Calculated properties

## cubic VFe (space group Pm-3m, no. 221), -0.5% equibiaxial strain in (001)
LDA results
net magnetic moment: 0.36 μB/atom
experimental value: unstrained VFe (Pm-3m): saturation moment per atom 0.41 μB (saturation magnetisation)

## orthorhombic Fe3RhCo2 (space group Pmma, no. 51), +1.6% [001] uniaxial strain, lateral dimensions fixed
PBE results
net magnetic moment: 2.20 μB/atom

## BaMnSb2 (space group I4/mmm), +2.4% biaxial strain in the (100) plane
PBEsol results
net magnetic moment: 0.00 μB/atom

## rhombohedral Fe2OS (space group R3m, no. 160)
PBEsol results
net magnetic moment: 0.00 μB/atom

## trigonal WVSe3Te (space group P3m1, no. 156)
SCAN results
net magnetic moment: 0.17 μB/atom

## rhombohedral chromia (space group R-3c, no. 167), +1% equibiaxial strain in (11-20)
r2SCAN results
net magnetic moment: 0.00 μB/atom

## rhombohedral La2ScFeO6 (space group R-3, no. 148)
r2SCAN results
net magnetic moment: 0.50 μB/atom

## Hf2TiVO8 (space group P-42m)
PBEsol results
net magnetic moment: 0.08 μB/atom

## tetragonal PtFe6Ge2O9 (space group I-42m, no. 121)
PBE+U results
net magnetic moment: 0.00 μB/atom

## Mn3PtPdNi (space group Pmm2)
PBE results
remark: not the ground state
net magnetic moment: 2.22 μB/atom

## orthorhombic FeCoPtNi (space group Pmm2, no. 25), [010] axis strained uniaxially by -0.8%
PBE results
net magnetic moment: 1.37 μB/atom
experimental value: unstrained FeCoPtNi (alloy, Fm-3m): saturation moment per atom 1.452 μB (50 K, isothermal magnetization)

## rutile nickel fluoride (space group P42/mnm, no. 136)
WC results
net magnetic moment: 0.00 μB/atom

## orthorhombic RuFe (space group Cmmm, no. 65)
r2SCAN results
net magnetic moment: 2.05 μB/atom

## antiperovskite Fe3NiN
PBE results
net magnetic moment: 1.54 μB/atom
experimental value: saturation moment per atom 1.43 μB (powder)

## CuFe2Sb2O8 (space group P-1)
r2SCAN results
net magnetic moment: 0.00 μB/atom

## ZrVTe8 (space group P422), +1% uniaxial strain along [110]
PBEsol results
net magnetic moment: 0.06 μB/atom

## MnFe7B4 (space group Amm2), at 2.5 GPa
optB86b-vdW results
net magnetic moment: 1.05 μB/atom

## rhombohedral silver chromium disulfide (space group R3m, no. 160), ferromagnetically ordered
HSEsol results
net magnetic moment: 0.75 μB/atom

## Rb2KGdCl6 (space group Fm-3m)
PBE+U results
net magnetic moment: 0.70 μB/atom

## VPtTe4 (space group P2/m)
r2SCAN results
net magnetic moment: 0.30 μB/atom

## trigonal VWSe2Te2 (space group P3m1, no. 156), keeping the NbWSe2Te2 lattice
LDA results
net magnetic moment: 0.13 μB/atom

## tetragonal Bi2RuFeO6 (space group P4/mmm, no. 123), at p = 8 GPa
PBE results
net magnetic moment: 0.47 μB/atom

## hexagonal MgFeGe (space group P-62m, no. 189)
PW91 results
net magnetic moment: 0.61 μB/atom

## rhombohedral copper chromium disulfide (space group R3m, no. 160), (0001) plane strained biaxially by +3%, remaining dimensions unchanged
PBEsol results
net magnetic moment: 0.75 μB/atom